First-principles data

Q: What does PBEsol give for Mn3Sn2 [Pnma] (+3.6% shear strain between [100] and [010])?
A: The N(E) within ~0.4 eV of E_F is 0.935 states/eV per atom, the degree of spin polarisation around E_F is -6.69 %, the maximum site-projected spin moment is 2.462 μB, the total energy per atom referenced to zero strain is 4.201 meV per atom and the shear stress σ_s is 2.392 GPa.
As measured, unstrained Mn3Sn2 (Pnma) has an ordered moment of 2.3 μB (powder, for Mn, neutron diffraction at low temperature).

Q: What does PBEsol+D3(BJ) give for Hg3PbTe4 [P-43m]?
A: The formation energy from the elements is 0.01 eV atom⁻¹.

Task: estimate the MS2 result for barium carbide [C2/m].
Answer: electron band mass 0.57 m_e

Q: What does r2SCAN give for Ru4PtNi [Cm] (Cm order with 38% unlike pairs)?
A: The formation energy from the elements is 0.10 eV atom⁻¹.

Task: estimate the r2SCAN result for LaIn2 [P6/mmm].
Answer: volume 28.3 Å³/atom

Q: What does PBEsol give for Cs2TeCl4I2 [I4/m] (remark: without LO-TO splitting)?
A: The ω_max(Γ) is 259 cm⁻¹.

Task: estimate the LDA result for rhombohedral potassium niobate [R3m].
Answer: electron band mass 0.51 m_e

Task: estimate the LDA result for UCoGa5 [P4/mmm].
Answer: volume 16.0 Å³/atom
Measurements on it find a volume of 17.21 Å³/atom (diffraction).

Q: What does r2SCAN give for SrIr2In9 [P6/mmm] (-1.2% biaxial strain in the (11-20) plane)?
A: The volume is 24.2 Å³/atom.

Q: What does rVV10 give for C8H8O2Te2 [P-1] (at 6 GPa)?
A: The volume is 9.3 Å³/atom.

Q: What does HSEsol give for Si7C [Pmm2]?
A: The calculated band gap is 0.00 eV.

Q: What does r2SCAN give for CrCo4Ga3 [P4/mmm]?
A: The N(E) within ~0.2 eV of E_F is 0.400 states/eV per atom, the degree of spin polarisation around E_F is 54.78 %, the maximum site-projected spin moment is 1.794 μB and the atomic orbital magnetic moment (most magnetic element) is -0.004 μB.